Computed values

* NiCrSe$_2$ [P$\bar{3}$m1]: GGA-PBEsol average volume per atom 15.5 Å^3/atom
* ZrBr$_3$ (zirconium tribromide) [P6$_3$/mcm]: r²SCAN+D3(BJ) average volume per atom 30.8 Å^3/atom
* ZrHf$_3$O$_8$ [P$\bar{1}$], P-1 order with 41% unlike pairs: MACE-MPA-0 (machine-learned potential) average volume per atom 11.9 Å^3/atom
* Ca2InTaO6 [P4/mmm]: SevenNet-0 (machine-learned potential) average volume per atom 13.7 Å^3/atom
* ZrHfGe$_2$O$_8$ [Cm]: SevenNet-l3i5 (machine-learned potential) average volume per atom 13.1 Å^3/atom
* MoWSe$_2$Te$_2$ [P3m1], -2.4% uniaxial strain along [1-100]: optB88-vdW average volume per atom 24.1 Å^3/atom
* PtHfS$_4$ [P2/m], -0.8% uniaxial strain along [001]: MACE-MPA-0+D3(BJ) (machine-learned potential) average volume per atom 19.8 Å^3/atom
* Ge$_3$Si$_5$ [Amm2]: GFN1-xTB (tight binding) average volume per atom 22.8 Å^3/atom
* Ga$_3$AlSc$_2$As$_6$ [Cm], at 1.5 GPa: r²SCAN average volume per atom 20.1 Å^3/atom
* MoSnTe$_4$ [P2/m]: vdW-DF average volume per atom 33.5 Å^3/atom
* wurtzite cadmium telluride, started as Cmc21: GGA-PBE average volume per atom 36.3 Å^3/atom; vs measured: CdTe (F-43m): volume = 34.01 Å³/atom (diffraction)
* 2H-CuInO2 [P63/mmc]: SevenNet-l3i5 (machine-learned potential) average volume per atom 14.2 Å^3/atom; vs measured: CuInO2 (R-3m): volume = 13.60 Å³/atom (diffraction)
* SbInSe$_2$Te [R3m]: PET-OMAD-S+D3(BJ) (machine-learned potential) average volume per atom 25.5 Å^3/atom
* GeSi$_4$C$_5$ [I$\bar{4}$m2], +0.8% biaxial strain in the (001) plane: PET-OMat-S (machine-learned potential) average volume per atom 10.9 Å^3/atom
* BC8 carbon: LDA average volume per atom 5.4 Å^3/atom; vs measured: C (Fd-3m): volume = 5.67 Å³/atom (293 K, diffraction)
* Ge$_2$Sb$_2$Se$_5$ [Cm]: WC average volume per atom 26.1 Å^3/atom